## Fe2Pt3Ni (P2/m)
DFT-PBE results
volume per atom: 13.8 Å³ per atom

## Cd4S3Te (P3m1), -1.2% biaxial strain in the (0001) plane
DFT-r2SCAN results
volume per atom: 27.3 Å³ per atom

## PdNi3 (Cmmm, orthorhombic)
DFT (LDA) results
remark: doubtful: it includes the strain energy of another functional's geometry
formation enthalpy: 0.10 eV atom⁻¹

## SrC2N2S2 (C2/c, monoclinic), (001) plane strained biaxially by -2%
PET-OMAD-S (machine-learned potential) results
E(ε) − E(0): 3.058 meV per atom
⟨σ_∥⟩ (tension positive): -1.228 GPa

## La3Sc3Tl2C2 (P-4m2)
DFT-PBEsol results
formation enthalpy: -0.39 eV atom⁻¹

## tungsten mononitride (P6_3mc, hexagonal)
DFT-r2SCAN results
θ_D^el: 327.1 K

## GeSiO4 (P63)
MACE-MPA-0 (machine-learned potential) results
volume per atom: 17.2 Å³ per atom

## ordered Mg0.5Zn0.5O (R-3m, rhombohedral), [1-100] axis strained uniaxially by +2%
DFT-PBEsol results
E(ε) − E(0): 2.628 meV per atom
uniaxial stress (tension positive): 4.575 GPa

## tungsten ditelluride, sheet, under an in-plane biaxial strain of +1%
DFT-PBEsol results
electron work function: 4.50 eV

## Ti4CN3 (Pmmm)
PW91 results
DOS near E_F (about ±0.2 eV): 0.393 states/eV per atom

## ordered Sn0.75Si0.25O2 (P3m1, trigonal)
DFT-PBE results
a-axis length: 5.990 angstrom
c-axis lattice parameter: 9.990 angstrom
density: 2.740 g/cm^3
mean NN distance: 1.795 angstrom

## In3PAsBi (Pm, monoclinic), (001) plane strained biaxially by +0.8%
DFT-PBE results
volume per atom: 32.1 Å³ per atom

## antiperovskite Mn3InC (Pm-3m)
r2SCAN+rVV10 results
total magnetic moment per atom: 1.97 μB/atom

## Pb3ZrTi2O9 (Cmmm)
DFT-r2SCAN results
remark: doubtful
CBM effective mass: 0.75 m₀

## SnGe5S3Se3, sheet
DFT-PBEsol results
hole effective mass m_h* harmonically averaged over directions: 0.170 m₀

## trigonal Te (P3121)
PBE+D3(BJ) results
density: 6.670 g/cm^3
mean NN distance: 2.936 angstrom
a-axis length: 4.298 angstrom
c-axis lattice parameter: 5.958 angstrom
average nearest-neighbor distance at the 2-coordinate Te site: 2.936 angstrom
lab value: density 6.24 g/cm³ (hexagonal-rhombohedral, metallic), a = 4.457, c = 5.927 Å (A8 (Se type), hexagonal, 298 K)

## Li2ZrWO6 (R3, rhombohedral), (0001) plane strained biaxially by -0.5%
MACE-MPA-0 (machine-learned potential) results
E(ε) − E(0): 0.384 meV per atom
⟨σ_∥⟩ (tension positive): -1.075 GPa

## MgSiO3 (R32), +2.4% uniaxial strain along [1-100]
rigid-ion Morse (force field) results
volume per atom: 9.2 Å³ per atom
lab value: unstrained MgSiO3 (Pbca): volume 10.40 Å³/atom (diffraction)

## cubic BaFeO3 (Pm-3m, cubic), FM state
DFT-r2SCAN results
DOS near E_F (about ±0.4 eV): 0.166 states/eV per atom
degree of spin polarisation around E_F: 32.21 %
largest local spin magnetic moment μ_spin: 3.465 μB

## MnZnS2 (Cm, monoclinic), (001) plane strained biaxially by +1%
DFT-HSE06 results
total magnetic moment per atom: 0.00 μB/atom

## Ni4SiGe3 (Pm), +2% biaxial strain in the (001) plane
DFT-PBE results
DOS near E_F (about ±0.2 eV): 0.298 states/eV per atom
E(ε) − E(0): 7.053 meV per atom
⟨σ_∥⟩ (tension positive): 4.055 GPa

## ordered W0.5Mo0.5S2 (P-6m2, hexagonal), (0001) plane strained biaxially by +1.5%
optB88-vdW results
CBM effective mass: 0.66 m₀

## ordered Hf0.5Zr0.5S2 (P-3m1, trigonal)
DFT (LDA) results
volume per atom: 20.6 Å³ per atom

## MgLi (Pm-3m, cubic), in the unit cell of MgAg
DFT (LDA) results
DOS near E_F (about ±0.2 eV): 0.383 states/eV per atom
⟨v_F⟩: 9.292 10⁵ m/s

## ReAl6 (Cmcm, orthorhombic), uniaxial ε_[100] = +2.4%, ε_⊥ = 0
DFT-PBE results
DOS near E_F (about ±0.4 eV): 0.245 states/eV per atom

## ZnAl2O4 spinel (Fd-3m), +0.75% uniaxial strain along [111]
SevenNet-l3i5 (machine-learned potential) results
volume per atom: 9.8 Å³ per atom
lab value: unstrained ZnAl2O4 (Fd-3m): volume 9.46 Å³/atom (diffraction)

## ordered Hf0.5Ti0.5WO4 (Cmmm, orthorhombic)
r2SCAN+rVV10 results
DOS near E_F (about ±0.4 eV): 0.378 states/eV per atom

## cubic calcium ruthenium trioxide, in the unit cell of SrRuO3
DFT-PBEsol results
DOS near E_F (about ±0.2 eV): 0.515 states/eV per atom
degree of spin polarisation around E_F: 6.34 %
largest local spin magnetic moment μ_spin: 1.216 μB

## GeSi5N8 (I-4), +1.5% biaxial strain in the (100) plane
r2SCAN+D3(BJ)-ATM results
average high-frequency dielectric constant: 4.557
direction-averaged n(0): 2.135

## K3TaNb2O9 (Cmmm, orthorhombic), [010] axis strained uniaxially by +0.5%
PET-OMat-S+D3(BJ) (machine-learned potential) results
volume per atom: 13.1 Å³ per atom

## cesium chloride (Pm-3m, cubic), (110) plane strained biaxially by -3%
DFT (LDA) results
density: 4.632 g/cm^3
mean NN distance: 3.339 angstrom
min. Cs–1NN distance: 3.339 angstrom
distance from Cs to its farthest first-shell neighbor: 3.458 angstrom
out-of-plane strain normal to (110): 2.116 %
lab value: unstrained CsCl (Pm-3m): density 3.988 g/cm³ (single crystal, 298 K)

## ordered SnReSe0.5Te3.5 (P3m1, trigonal)
DFT (LDA) results
DOS near E_F (about ±0.4 eV): 0.649 states/eV per atom